DFT results

DFT (PBEsol) run on Ba₂CdO₆Re [Fm-3m] finished: net moment = 0.10 μB per atom [measured: Ba2CdO6Re (I4/m): saturation moment per atom = 0.021 μB (polycrystal, 2 K, magnetometry at 7 T)]
DFT (r2SCAN) run on FeMn₂NiO₆ [R3] (remark: not the ground state) finished: net moment = 1.20 μB per atom
SOGGA run on NpTeO5, sheet finished: net moment = 0.14 μB per atom
DFT (r2SCAN) run on Fe₃LaO₉Sr₂ [P-3m1] finished: net moment = 0.80 μB per atom
mBEEF run on Co₂Mg₄NiZn [R-3m] finished: net moment = 0.38 μB per atom
rev-vdW-DF2 run on S₃SeV₂ [P3m1] finished: net moment = 0.23 μB per atom
DFT (r2SCAN) run on La₄Ni₃O₁₀Zn [P-1] finished: net moment = 0.22 μB per atom
DFT (PBEsol) run on Li2MnSiSe4 [I-42m], +1.5% biaxial strain in the (001) plane finished: net moment = 0.62 μB per atom